Simulation summary

tetragonal P2SbSr4 [I-42d, #122], neutral Xe_i defect, 28-atom cell by r2SCAN meta-GGA (remark: doubtful: the cells may differ in a second way, such as a distortion that only some of them made, so their differences needn't come from the stated change) => average DOS within approximately ±0.4 eV of the Fermi level 0.011 states/eV per atom
(1 0 0)-oriented tetragonal Ge2Ta2Ti surface [P4/mbm, #127], 13.4 Å film by r2SCAN+SOC (remark: doubtful: it includes the strain energy of another functional's geometry) => specific surface energy 2.51 J/m²
hexagonal BaRh6SrZn4 [P6/mmm, #191] by DFT (PBEsol) => c33 233.4 GPa, c44 59.50 GPa, largest normal-mode wavenumber at the simulation cell's Brillouin-zone center 287.5 1/cm, enthalpy of mixing ΔH_mix from the P6/mmm end members SrRh3Zn2 and BaRh3Zn2 3.195 meV per atom, polycrystalline Poisson's ratio ν (Hill average) 0.320, polycrystalline longitudinal sound velocity 4.735 km/s
delta-AuSn, Ge_Au defect, 1 in 16 by r2SCAN meta-GGA => a-axis lattice constant 4.377 Å, cell parameter along the c axis 5.578 Å, average bond length at the dopant site (8 nearest neighbors) 2.876 Å, relative change in mean atomic volume 0.463 %
monoclinic CdS2Zn [Pm, #6] by SevenNet-l3i5 (machine-learned potential) => enthalpy of mixing ΔH_mix from the R3m end members CdS and ZnS 10.82 meV per atom
(1 1 0)-oriented orthorhombic CoF3Na surface [Cmcm, #63], 11.4 Å film by HSE06 hybrid DFT => calculated band gap 4.52 eV
(1 0 0)-oriented orthorhombic Bi2MgSr2 surface [Cmc21, #36], 4.9 Å film by DFT (PBEsol) => ionization potential 3.88 eV
rhombohedral Cu2O4Zn [R3m, #160], neutral v_O defect (site 2 of 4), 28-atom cell by HSE06 hybrid DFT => average DOS within approximately ±0.4 eV of the Fermi level 0.280 states/eV per atom
Ti3Nb2C4 [C2/m], (001) surface, 6.5 Å film by HSE06 hybrid DFT => E_vac − E_F 3.34 eV
monoclinic tungsten dichloride dioxide [Cc, #9], ultrathin sheet, 2 layers by HSE12s => calculated lowest direct bandgap 3.328 eV; vs observed: bulk WO2Cl2 (Cc): band gap 2.8 eV (UV-vis diffuse reflectance)
rhombohedral Al4Ge2RhY [R-3m, #166], Co_Rh defect, 1 in 4 by r2SCAN+rVV10 => average DOS within approximately ±0.4 eV of the Fermi level 0.256 states/eV per atom
(1 0 0)-oriented tetragonal Cs4O4Rh surface [I4/m, #87], 17.2 Å film by SCAN+rVV10 (remark: not the ground state) => ionization potential 1.92 eV
(1 0 0)-oriented monoclinic Al3In2N5 surface [C2, #5], 7.3 Å film by DFT (PBEsol) => electron affinity 3.63 eV
tetragonal CrIr3La2P4 [P-4m2, #115], neutral v_La defect, 30-atom cell by mBEEF (remark: not the ground state; doubtful) => total spin moment m_s of the cell 7.976 μB
rhombohedral ILiNi2O6 [R3, #146], neutral v_Ni defect (site 1 of 2), 40-atom cell, from the pure elements by HSE06 hybrid DFT (remark: doubtful: it includes the strain energy of another functional's geometry) => defect formation energy 6.92 eV
monoclinic PtSe8Sn2Ta [Pm, #6], ultrathin sheet, 1 layer by r2SCAN+D3(BJ) => E_vac − E_F 5.29 eV